At the r2SCAN+rVV10 level, PrC12Br2 in Cmme shows an E_form of -0.37 eV per atom. At the r2SCAN+rVV10 level, Ca2SnBr6 in R-3m shows a shear modulus of elasticity of 8 GPa and an E-modulus of 21 GPa. According to r2SCAN+rVV10, a (10-18) slab of Sr7Mg2Sb2Te6 in P-3m1 has a surface formation energy of 0.65 J m-2. At the HSE06 hybrid DFT level, tetragonal SrTiO3 in I4/mcm shows a calculated direct gap Eg^dir of 3.40 eV, a bandgap calculated with spin–orbit coupling (SOC) of 3.39 eV, a density ρ of 5.16 g cm⁻³ and an E_compound − E_competing phases of -35 meV atom⁻¹. In the lab, it shows a band gap of 3.26 eV (perovskite, single crystal, 3 K, optical absorption). In the lab, SrTiO3 (Pm-3m) shows a density of 5.123 g/cm³ (298 K). At the RPBE level, a (131) slab of ThCoGe2 in Cmcm (remark: on (131), next to Co) shows a RPBE activation energy for H2* dissociation of 0.08 eV and a RPBE energy of the H2 dissociation transition state relative to the gas-phase molecule and clean surface of -0.02 eV. At the r2SCAN meta-GGA level, a (30-31) slab of Ni6Ge2B in P-62m (without spin polarization) shows a surface formation energy of 1.93 J m-2. According to r2SCAN meta-GGA, La3Ru in Pnma has a bulk modulus of 38 GPa. According to a fit to the RPA's screening (on r2SCAN's bands), V2W8Mo2O35 in P-1 has a screening wave vector of 1.27 Å⁻¹. According to r2SCAN meta-GGA, K3PtF in Pm-3m has a shear modulus of elasticity of 15 GPa and an E-modulus of 38 GPa. According to B3LYP, Pt7IrO15F in Pm has a total magnetic moment per atom of 0.00 μB/atom. At the r2SCAN+rVV10 level, Ac3AgS2 in P4/nmm shows a volume of 30.5 Å³/atom. According to HSE06 hybrid DFT, Rb2GdScO4 in P2/c has a calculated bandgap energy of 4.78 eV.